According to r²SCAN, Li4Mg3O5 (R-3m) has a modulus of rigidity (G) of 100.8 GPa and a tensile modulus of 238 GPa. According to r²SCAN, CrSiP2 (C2) has a density of 3.07 g cm⁻³ and an atomisation energy per atom of 3.95 eV atom⁻¹. According to r2SCAN+U, Bi4NiCoO8 (P4/n) has a V/N of 15.0 Å³ per atom. According to r²SCAN, Ca2Pd9Zn8 (R-3m) has a formation enthalpy of -0.55 eV atom⁻¹. At the r²SCAN level, MnSb2Te4 (R-3m) shows a maximum atomic magnetic moment μ_max of 4.45 Bohr magnetons, a μ_0M_s of 0.00 T and a magnetic energy difference ΔE = E_other − EFM (lowest-energy other order) of -3 meV per magnetic atom. According to PBEsol+DMFT at 600 K, Ba4Cu3ZrO9 (Pm-3n) (double counting: following, kelvin: 600) has a magnetic-ion contribution to the states at the poorer edge of the DMFT gap (0 if there is no gap or a wide band sets it) of 0.0 %. According to r2SCAN+rVV10, tetragonal RbCrF3 perovskite (I4/mcm) has a maximum atomic magnetic moment μ_max of 3.08 Bohr magnetons, a μ_0M_s of 0.00 T and a magnetic energy difference ΔE = E_other − EFM (lowest-energy other order) of -5 meV per magnetic atom. At the r²SCAN level, Sc2ZrAl (I4/mmm) shows a net spin moment of 0.00 μB/atom. At the an independent-particle absorption spectrum (r2SCAN, shifted to HSE06's gap) level, SrEu2Cl6 (P-3m1) (gap: HSE06, wavelength: 589, thickness: 500) shows a calculated offset of the absorption edge above Eg of 0.10 eV, a spread in the absorption edge across light polarizations of 0.03 eV, an α at λ = 589 nm of 0.00 per μm, a maximum theoretical power conversion efficiency (PCE) of a solar absorber layer 500 nm thick of 0.1 %, a real part of the complex refractive index at 589 nm of 1.73 and a birefringence at 589 nm of 0.002. According to r²SCAN, V4O9 (Cm) has a formation enthalpy of -2.49 eV atom⁻¹. At the HSE level, LiFe5O8 (R-3m) shows a formation enthalpy of -1.82 eV atom⁻¹. At the r²SCAN level, PtCuBe2 (P21) shows a calculated bandgap of 0.00 eV. According to r²SCAN, AgP2O6 (P21/c) has a V/N of 14.1 Å³ per atom. According to r²SCAN, RbAg3Se2 (P-3m1) has a V/N of 31.4 Å³ per atom. As measured, RbAg3Se2 (C2/m) has a volume of 24.75 Å³/atom (diffraction). According to r²SCAN, Mo3Ru4Pd (P-6m2) has a bulk modulus B0 of 285 GPa. According to r²SCAN, Mg2NiRh (Fm-3m) has a calculated bandgap of 0.00 eV. At the r²SCAN level, Ra3Sm4O9 (P-6) shows a V/N of 19.2 Å³ per atom. At the r²SCAN level, Sr2FeH6 (Fm-3m) (gap: G0W0, wavelength: 589, thickness: 500) shows a calculated Kane parameter Ep for the transition across the lowest direct bandgap of 0.00 eV. At the r2SCAN+U level, NiCoF6 (P21/c) shows a maximum atomic magnetic moment μ_max of 3.11 Bohr magnetons. At the r2SCAN+rVV10 level, BaSb2N4 (P21) shows a formation enthalpy of -0.04 eV atom⁻¹. According to r²SCAN, Mn3CrS4 (C2/c) has a V/N of 16.8 Å³ per atom. According to r²SCAN, LaAuPb (P63mc) (without spin polarization) has a V/N of 27.3 Å³ per atom. According to HSE, Be3H4Cl2 (P1) has a V/N of 13.4 Å³ per atom. According to r²SCAN, LiNbCl3 (R3c) has a net spin moment of 0.00 μB/atom. At the r²SCAN level, Sr2PdCu3 (P6/mmm) shows a density of 5.88 g cm⁻³, an atomisation energy per atom of 3.43 eV atom⁻¹ and an electronic density of states at the Fermi level N(EF) of 0.354 per eV per atom. At the r²SCAN level, Na5NiS4 (P21/m) shows a V/N of 21.8 Å³ per atom. According to r²SCAN, GaI (Fm-3m) has a formation enthalpy of -0.29 eV atom⁻¹. According to r2SCAN+D4, SbBr4Cl (Cmcm) has a formation enthalpy of -0.50 eV atom⁻¹. At the r²SCAN level, TlMn2ScSe4 (P-3m1) shows a magnetisation with non-collinear order allowed of 0.00 T and a m_net per magnetic atom (spins free to rotate) of 0.00 Bohr magnetons. At the r2SCAN+D4 level, SbCl5·H2O (P1) shows a V/N of 23.9 Å³ per atom. At the r2SCAN+U level, ordered Na0.5Li0.5VO2 (Cm) shows a net spin moment of 0.00 μB/atom. According to a learned potential, on a structure that the potential relaxed and DFT didn't, Cs3NiO6 (P-1) has a MLIP-relaxed volume (no DFT relaxation) of 22.57 Å³ per atom, a formation energy from a machine-learning potential on its own relaxed structure without DFT relaxation of -1.092 eV atom⁻¹ and a ML-potential decomposition energy (negative if stable, structure relaxed by the potential and not by DFT) of 26 meV/atom.